- Li-Mg-Pt compound LiMg2Pt2 (Immm): PBEsol room-temperature resistivity 6.0 μΩ·cm
- Ca-Al compound CaAl4 (I4/mmm): r2SCAN room-temperature resistivity 23.2 μΩ·cm
- TiGePo (P4/nmm): PBEsol room-temperature resistivity 22.0 μΩ·cm
- Ti4Hg2ON (P-3m1): PBEsol room-temperature resistivity 23.9 μΩ·cm
- Pd4AuTl3Se2 (I4/mmm): r2SCAN room-temperature resistivity 123.4 μΩ·cm
- Sc2NSe (P63/mmc): PBEsol room-temperature resistivity 28.7 μΩ·cm
- B2 YbZn (Pm-3m): r2SCAN room-temperature resistivity 11.7 μΩ·cm
- Pd-Hg compound Pd2Hg (Immm): r2SCAN room-temperature resistivity 3.0 μΩ·cm
- Nb2SnB (P63/mmc): r2SCAN room-temperature resistivity 21.6 μΩ·cm
- potassium palladium mercury sulfide KPd3HgS2 (R-3m): PBEsol room-temperature resistivity 8.3 μΩ·cm
- barium nickel germanide BaNi2Ge (P63/mmc): r2SCAN room-temperature resistivity 20.7 μΩ·cm
- Pd-Pt-Cd-Tl compound Pd2PtCdTl2 (Cmmm): PBEsol room-temperature resistivity 11.5 μΩ·cm
- Ba-Au compound BaAu5 (P6/mmm): r2SCAN room-temperature resistivity 27.8 μΩ·cm
- half-Heusler MgCuBi (F-43m): r2SCAN room-temperature resistivity 17.7 μΩ·cm
- barium nickel silicide BaNiSi3 (I4mm): r2SCAN room-temperature resistivity 26.6 μΩ·cm
- PdAg2 (I4/mmm): PBEsol room-temperature resistivity 2.1 μΩ·cm
- Sc-Ir-Pd compound Sc2IrPd (Fm-3m): r2SCAN room-temperature resistivity 6.4 μΩ·cm
- Pd-Pt-Tl compound Pd2PtTl3 (Cmmm): r2SCAN room-temperature resistivity 17.5 μΩ·cm
- lithium copper phosphide Li2CuP2 (I-4m2): r2SCAN room-temperature resistivity 12.4 μΩ·cm
- Zr-Rh-Bi compound Zr6RhBi2 (P-62m): r2SCAN room-temperature resistivity 53.6 μΩ·cm
- Na-Sn compound NaSn5 (P-421m): r2SCAN room-temperature resistivity 38.6 μΩ·cm
- MoP2 (Cmc21): r2SCAN room-temperature resistivity 39.6 μΩ·cm [experimental value: resistivity 25.78 μΩ cm (orthorhombic Cmc21, single crystal, 300 K, four-probe resistivity)]
- Hf2BTe (P63/mmc): PBEsol room-temperature resistivity 27.4 μΩ·cm
- calcium yttrium nickel hydride CaYNiH5 (I4mm): PBEsol room-temperature resistivity 10.6 μΩ·cm